We ran r²SCAN+rVV10 on Sr4SeS3 (C2/m) and found that its κph,a (300 K, r2SCAN BTE) is 7.55 W/mK, its lattice contribution to the thermal conductivity along b at room temperature (Boltzmann transport, r2SCAN meta-GGA) is 8.11 W/mK, its κL,c(300 K) from DFT (r2SCAN) + phonon BTE is 6.76 W/mK, its phonon MFP at 50% of cumulative κL at room temperature from the Boltzmann transport equation with r2SCAN is 45.0 nm, its direction-averaged phonon thermal conductivity of the isotopically pure crystal at room temperature from the Boltzmann transport equation with r2SCAN is 7.56 W/mK and its 4-phonon to total scattering rate ratio for heat-carrying modes (phonon BTE, r2SCAN, 300 K) is 7.1 %.
When TeSe5 (#5) is calculated with phonons at Γ and the response to a field (r²SCAN+rVV10), the zero-frequency dielectric constant ε(0) given to AMSET is 15.1 and the effective polar optical phonon energy ħω_po is 15 meV.
We ran DFT-r2SCAN on YScS3 (Pnma) and found that its bulk modulus is 81 GPa.
When ordered Cd0.25Zn0.75S (#121) is calculated with HSE06+D3, the calculated energy gap is 3.04 eV. When Cd0.25Zn0.75S (alloy, P63mc) is measured, the band gap is 3.2 eV (film, optical absorption).
We ran the Boltzmann equation for a metal (r²SCAN, scaled by Ziman's formula, with PBEsol's spin-orbit correction) on PtGe2 (Fm-3m) (spin-orbit: if heavy) and found that its ρph(77 K) from Ziman's formula (r2SCAN, with any SOC correction) is 4.59 micro-ohm cm.
We ran phonons alone in r²SCAN, at 300 K on the Sr-Pd-Ga compound Sr2PdGa3 (#191) (spin-orbit: if heavy) and found that its ρph(300 K) from r2SCAN with any SOC correction is 54.96 micro-ohm cm and its 300 K mean free path of conduction electrons is 3.09 nm.
We ran r²SCAN's bands fitted to HSE06's (with spin-orbit coupling) on BiSbTe3 (#10) and found that its band gap used in the calculation (HSE06 with spin-orbit coupling) is 0.12 eV.
When the Y-Co-Ni compound YCo3Ni2 (#191) is calculated with DFT-PBEsol, the mean current spin polarization ⟨P⟩ (e-ph scattering only) is 79 %, the largest phonon-limited transport spin polarisation along any direction is 86 %, the absolute value of the average spin polarisation of the phonon-limited current is 79 % and the electron-phonon resistivity at room temperature along the direction of highest conductivity is 12.34 micro-ohm cm.
When ordered Sr0.8Ca0.2O (#12) is calculated with r²SCAN0, the E_form is -2.99 eV per atom.
When scandium osmium germanide (Sc4Os7Ge6) (#229) is calculated with DFT-r2SCAN, the ratio of the second-largest to the largest principal plasma energy is 1, the solar absorptivity of a planar surface is 50 %, the visible light transmission (VLT) at 10 nm film thickness is 25 %, the plasmonic figure of merit −ε′/ε″ at 300 nm is 0.0101, the R(300 nm) is 53 % and the polarization-dependent reflectance difference (300 nm) is 0 points.
We ran r²SCAN with the coupling to phonons on the Sr-Cu-In compound Sr2Cu2In (#71) and found that its electronic heat capacity coefficient calculated with r2SCAN, after any correction for spin-orbit interaction is 7.68 mJ/(mol K²).
We ran r²SCAN+U on magnesium iron gallium oxide (MgFeGaO4) (#74) and found that its density ρ is 4.78 g/cm3 and its E_hull (compound itself excluded from the hull) is 38 meV per atom.
When NdSc(PO4)2 (I-4m2) is calculated with DFT-HSE06 (remark: 4f levels left out), the calculated energy gap is 5.92 eV.
When TiFeCo2 (Fm-3m) is calculated with DFT-r2SCAN, the net magnetization is 1.43 Bohr magnetons per atom.
We ran Meep, on PBEsol on the Y-Rh-Hg compound Y3Rh4Hg (#166) (gap: HSE06) and found that its mask ΔBF between two pitches is 9.1 nm and its dense-line contrast of the mask is 93.6 %.
When monoclinic LaBO3 is calculated with DFT-r2SCAN, the G is 45 GPa and the elastic modulus is 119 GPa.
When lanthanum indium telluride (La2InTe) (#63) (temperature: 300, mass of: La, mass: 40.0) is calculated with Boltzmann equation in the hybrid HSE06, with La's mass set to 40 (remark: without scattering by electrons; metallic, and in good metals electrons carry most of the heat; the lattice part leaves out scattering by electrons, so may be too high), the κL along b at room temperature (BTE, HSE06, one element's mass modified) is 4.67 W/mK and the c-axis κL at room temperature (HSE06, phonon BTE, one element's mass modified) is 12.65 W/mK.
When Tb2Mg3Co2 (Cmmm) is calculated with DFT-r2SCAN (remark: 4f moments left out), the net magnetization is 0.00 Bohr magnetons per atom.
When ordered ScSe0.2S0.8 (#166) is calculated with DFT-r2SCAN, the density ρ is 3.94 g/cm3, the E_hull (compound itself excluded from the hull) is 33 meV per atom, the cohesive energy per atom is 5.50 eV per atom and the DOS at the Fermi level is 0.59 per eV per atom.
We ran DFT-r2SCAN on ZnInGaTe4 (I-4) and found that its E_form is -0.48 eV per atom.
When the Mn-Ni-Al compound MnNi4Al3 (#229) is calculated with r²SCAN, quasi-harmonic to first order, the average linear CTE at room temperature (r2SCAN) is 11.5 10⁻⁶/K, the mean αL (r²SCAN, 300–1000 K) is 12.4 10⁻⁶/K, the average Grüneisen parameter at room temperature (r2SCAN) is 1.80 and the constant-volume thermal pressure coefficient at room temperature from the r2SCAN functional is 5.69 MPa/K.
We ran DFT-r2SCAN on Co (P4132) and found that its net magnetization is 1.81 Bohr magnetons per atom. As measured, Co (P63/mmc) has a saturation moment per atom of 1.8 μB (saturation magnetization).
When the (301) surface plane of Ni-Rh compound Ni5Rh4 (#139) is calculated with DFT (LDA), the work function Φ is 5.53 eV.
When lanthanum bismuth oxide (La4Bi2O9) (#1) is calculated with r²SCANh, the volume per atom is 19.8 Å³/atom.
When lanthanum sulfide (La3S4) (#220) is calculated with linear response in PBEsol, the electron-phonon coupling constant λ is 1.19.
When lanthanum magnesium molybdenum oxide (La2MgMoO6) (#2) is calculated with r²SCAN+U, the net magnetization is 0.00 Bohr magnetons per atom.
We ran DFT-r2SCAN on Hg4GeS6 (Cc) and found that its density ρ is 6.64 g/cm3, its E_hull (compound itself excluded from the hull) is 23 meV per atom and its cohesive energy per atom is 2.38 eV per atom. Measurements on it find a density of 6.88 g/cm³ (low-temperature monoclinic).
We ran r²SCAN with the coupling to phonons on neodymium cobalt silicide (NdCoSi2) (#63) and found that its electronic heat capacity coefficient calculated with r2SCAN, after any correction for spin-orbit interaction is 6.86 mJ/(mol K²).
We ran r²SCAN+U on indium molybdenum oxide (In3MoO7) (#4) and found that its G is 71 GPa and its elastic modulus is 186 GPa.
When wurtzite-derived Zn2PN3 is calculated with r²SCAN+rVV10, at 300 K with vibrations, the V(300 K) from r2SCAN with phonon contributions is 10.47 Å³/atom.
When iron iridium silicide (Fe5IrSi2) (#115) is calculated with DFT-r2SCAN, the net magnetization is 1.46 Bohr magnetons per atom.
We ran r²SCAN+U on zinc cobalt iron oxide (Zn3CoFe8O16) (#8) and found that its E_form is -1.67 eV per atom.